{"compound": "ReMoB₄", "space_group": "Cm", "method": "PET-MAD-S 1.6 (machine-learned potential)", "cell volume per atom [Å3/atom]": 9}
{"compound": "ordered Cd₀.₂Zn₀.₈Se₀.₂Te₀.₈", "space_group": "Imm2", "method": "DFT (PBEsol)", "cell volume per atom [Å3/atom]": 28}
{"compound": "ZrFe6Ge6", "space_group": "P6/mmm", "method": "PET-OMat-S (machine-learned potential)", "remark": "not the ground state", "cell volume per atom [Å3/atom]": 14, "observed": "volume = 13.59 Å³/atom (diffraction)"}
{"compound": "MgPb4S4Se", "space_group": "C2/m", "method": "hybrid DFT (HSE06)", "cell volume per atom [Å3/atom]": 26}
{"compound": "Hf₃Zr₃CoIn₂", "space_group": "P6̄2m", "method": "DFT (PBEsol)", "cell volume per atom [Å3/atom]": 20}
{"compound": "vacancy-ordered double perovskite cesium hexabromostannate(IV)", "space_group": "Fm3̄m", "method": "MACE-MPA-0+D3(BJ) (machine-learned potential)", "cell volume per atom [Å3/atom]": 36}
{"compound": "KInS2", "space_group": "Pna21", "method": "DFT (PBEsol)", "cell volume per atom [Å3/atom]": 28, "observed": "KInS2 (C2/c): volume = 27.91 Å³/atom (diffraction)"}
{"compound": "RuRh", "space_group": "P3̄m1", "method": "MACE-MPA-0 (machine-learned potential)", "cell volume per atom [Å3/atom]": 14}
{"compound": "CuAg3In4Te8", "space_group": "R3m", "method": "DFT (r2SCAN)", "cell volume per atom [Å3/atom]": 33}
{"compound": "BaSr₂LaIn₄", "space_group": "I4/mmm", "method": "DFT (r2SCAN)", "cell volume per atom [Å3/atom]": 34}
{"compound": "Na₉Ta₂VTe₁₂", "space_group": "P3m1", "method": "DFT (PBEsol)", "cell volume per atom [Å3/atom]": 30}
{"compound": "MgZnCdSe₂Te", "space_group": "Cmc2₁", "method": "MACE-MPA-0 (machine-learned potential)", "cell volume per atom [Å3/atom]": 29}
{"compound": "In₃P₂As", "space_group": "I4̄m2", "method": "DFT-LDA", "cell volume per atom [Å3/atom]": 26}
{"compound": "Ta₅Nb₂", "space_group": "I4/mmm", "method": "DFT (r2SCAN)", "cell volume per atom [Å3/atom]": 18}
{"compound": "iron difluoride", "space_group": "Pbcn", "method": "DFT (PBEsol)", "remark": "not the ground state", "cell volume per atom [Å3/atom]": 12, "observed": "FeF2 (P42/mnm): volume = 12.16 Å³/atom (diffraction)"}
{"compound": "La₂Cd₃Ga₂", "space_group": "C2/m", "method": "DFT (r2SCAN)", "cell volume per atom [Å3/atom]": 25}